cubic WC, (110) biaxial strain, ε = -1% by MACE-MPA-0 (machine-learned potential) -> lowest optical phonon at the zone centre (negative if imaginary) -172.1 cm⁻¹
GeSe (P63mc) by SCAN (remark: doubtful: it includes the strain energy of another functional's geometry) -> energy relative to the rocksalt structure 130.6 meV/atom
Ga2NCl (P-6m2), under 4 GPa by rev-vdW-DF2 -> lattice constant a 3.212 Å, lattice constant c 16.06 Å, density 4.372 g/cm³, mean distance to the nearest neighbour 2.203 Å, shortest distance from Cl to its first shell of neighbours 2.551 Å, longest distance from Cl to its first shell of neighbours 2.551 Å
TaNbP2 (Cm) by r2SCAN (remark: doubtful: it includes the strain energy of another functional's geometry) -> energy of formation -1.03 eV per atom
ordered In0.5Sc0.5N (P3m1), under 12 GPa by LDA -> volume 12.8 Å³ per atom
Ag (Im-3m) by SevenNet-0 (machine-learned potential) -> elastic constant C11 82.34 GPa, elastic constant C12 92.71 GPa, elastic constant C44 36.13 GPa
ordered Ta1.5Nb0.5O5 (Pm), uniaxial [001] strain of +1.5%, laterally clamped by PET-OMat-S (machine-learned potential) -> energy relative to the unstrained cell 3.112 meV/atom, uniaxial stress, positive in tension 4.593 GPa
Ta2NbC3 (tantalum niobium carbide) (P-62m), in the Ta2NbN3 lattice by rSCAN -> density of states within about 0.2 eV of the Fermi level 0.590 states/eV per atom
Sn3Hf3P5N3 (P-6) by MACE-MPA-0 (machine-learned potential) -> bulk modulus 66 GPa
AuI (gold iodide) (P42/ncm) by rev-vdW-DF2 -> volume 32.3 Å³ per atom [measured: volume 32.48 Å³/atom (diffraction)]
ZrW3C4 (zirconium tungsten carbide) (R-3m) by SevenNet-l3i5 (machine-learned potential) (remark: without LO-TO splitting) -> top optical phonon 597 cm⁻¹
Na3OI (Pm-3m), (001) biaxial strain, ε = -2.4% by GW (G₀W₀@PBE) -> theoretical band gap 3.35 eV
ScPb2TaO6 (Amm2) by MACE-MPA-0 (machine-learned potential) (remark: without LO-TO splitting) -> top optical phonon 710 cm⁻¹ [measured: ScPb2TaO6 (Fm-3m): highest zone-centre phonon 830 cm⁻¹ (Raman scattering)]
Rb2NiTe2 (rubidium nickel telluride) (Immm), -2% strain applied along the [010] axis by AM05 -> energy relative to the unstrained cell 1.103 meV/atom, uniaxial stress, positive in tension -0.545 GPa
Sr-Al compound SrAl4 (I4/mmm), (110) biaxial strain, ε = +1.5% by PET-MAD-S 1.6 (machine-learned potential) -> energy relative to the unstrained cell 3.372 meV/atom, mean in-plane stress, positive in tension 1.620 GPa
Ni4MgGe (P-6m2) by PET-OMat-S (machine-learned potential) -> volume 12.1 Å³ per atom